- VTaC2 [No. 123]: PBEsol atomic volume 10.0 Å³/atom
- beta-HgS [No. 216]: PBEsol atomic volume 25.5 Å³/atom [experiment: volume 25.05 Å³/atom (diffraction)]